Computed values

| Compound | Symmetry | Case | experimental value | Functional | Remark | Result |
|---|---|---|---|---|---|---|
| FeB-type TiSi | Pnma | (100) surface, 12.9 Å film | - | DFT-PBEsol | - | E_vac − E_F 2.98 eV |
| Ce3HfO8 | Pm-3m | - | - | DFT-PBE | - | highest zone-center phonon frequency of the computed cell 589.9 cm-1 |
| wurtzite zinc telluride (10-10) surface | - | 7.5 Å thick film | ZnTe (F-43m): surface energy = 0.56 J/m² ((110) face, fracture energy, fracture experiments) | DFT-PBE | - | specific surface energy 0.21 J m⁻² |
| wurtzite ZnO | P63mc | - | band gap = 3.4 eV (0 K) | hybrid DFT (HSE06) | - | calculated band-gap energy 2.51 eV |
| hexagonal niobium disilicide | - | - | volume = 14.60 Å³/atom (diffraction) | PET-OMat-S (machine-learned potential) | - | atomic volume 14.8 Å^3/atom |
| NaH | Fm-3m | neutral Na vacancy, 32-atom cell, H-rich | - | DFT-PBE | doubtful: it includes the strain energy of another functional's geometry | energy of formation 2.62 eV |
| titanium orthosilicate (100) surface | Cmmm | 9.4 Å thick film | - | DFT-PBE | doubtful: it includes the strain energy of another functional's geometry | specific surface energy 0.71 J m⁻² |
| HfSiTe | P4/nmm | (100) surface, 9.1 Å film | - | RPBE | - | E_vac − E_F 3.99 eV |